First-principles data

crystal & space group & method & remark & calculated bandgap [eV] & expt. \\
\hline
rhombohedral PbMgB2O6 & #148 & DFT-HSE06 & - & 3.58 & - \\
Cs3K(TeO3)2 & P-3 & DFT-HSE06 & - & 4.72 & - \\
monoclinic In2Ag2TeS3 & #5 & HSE06+D3 & - & 1.41 & - \\
triclinic MoWSn2Ti2O14 & #2 & r²SCAN+rVV10 & - & 2.00 & - \\
CuInSeS & I212121 & DFT-HSE06 & - & 0.98 & CuInSeS (I-42d): band gap = 1.25 eV (powder, diffuse reflectance) \\
Li4Sr3CaGa3AlN8 & Pm & DD-RSH-CAM with spin-orbit coupling & - & 3.90 & - \\
cubic NiV6Ge & #200 & DFT-PBEsol & - & 0.00 & - \\
orthorhombic AlCdLiP2 & #24 & an optimally tuned hybrid with spin-orbit coupling & - & 2.26 & - \\
monoclinic Al3F11 & #15 & DFT-HSE06 & - & 6.94 & - \\
monoclinic BeBaSiO2F4 & #4 & DFT-r2SCAN & - & 6.41 & - \\
monoclinic HgSO3F2 & #14 & HSE06+D3 & - & 3.43 & - \\
orthorhombic BeLu2S4 & #62 & DFT-HSE06 & - & 3.45 & - \\
cubic TaZrRa2O6 & #225 & DFT-r2SCAN & - & 0.00 & - \\
trigonal Cu3TmI6 & #162 & r²SCANh & 4f levels left out & 2.42 & - \\
rhombohedral Ca4KP2Br3 & #166 & DFT-HSE06 & - & 2.47 & - \\
rhombohedral PaLiO3 & #148 & DFT-HSE06 & - & 4.95 & - \\
trigonal Mg4PoSe3 & #164 & G0W0 with spin-orbit coupling & - & 0.90 & - \\
tetragonal ZnP2 & - & DD-r²SCANH with spin-orbit coupling & - & 2.17 & band gap = 2.18 eV (single crystal, 293 K) \\
monoclinic Bi2AgCuNa4 & #12 & r²SCAN+rVV10 & - & 0.64 & - \\
monoclinic Pb4Pt3Ir & #11 & DFT-r2SCAN & - & 0.00 & - \\
rhombohedral ScNaS2 & #166 & DD-r²SCANH & - & 3.21 & - \\
cubic ZnTe & #205 & DFT-HSE06 & - & 1.31 & ZnTe (cubic, F-43m): band gap = 2.26 eV (300 K) \\
triclinic TcSn2Zr12SiO32 & #1 & DFT-HSE06 & - & 3.63 & - \\
rhombohedral Cu2TeI & #160 & rev-vdW-DF2 & - & 0.00 & - \\
rhombohedral Sr3BaN2Br2 & #166 & DD-r²SCANH with spin-orbit coupling & - & 3.06 & - \\
tetragonal Zn2Pd2Hf & #139 & DFT-PBEsol & - & 0.00 & - \\
monoclinic NdHF10B2 & #11 & DFT-HSE06 & 4f levels left out & 10.08 & - \\
monoclinic ThBi24Pb3Te12Se12S4 & #8 & r²SCAN+rVV10 & - & 0.00 & - \\
hexagonal SnSi7 & #186 & r²SCAN+rVV10 & - & 0.18 & - \\
K2GaAlTe4 & I-42m & G0W0 with spin-orbit coupling & - & 2.29 & - \\
monoclinic AuSb16F47 & #8 & DFT-HSE06 & - & 3.23 & - \\
TiS2 & Pnma & r²SCAN+rVV10 & - & 0.21 & TiS2 (1T, P-3m1): band gap = 0.17 eV \\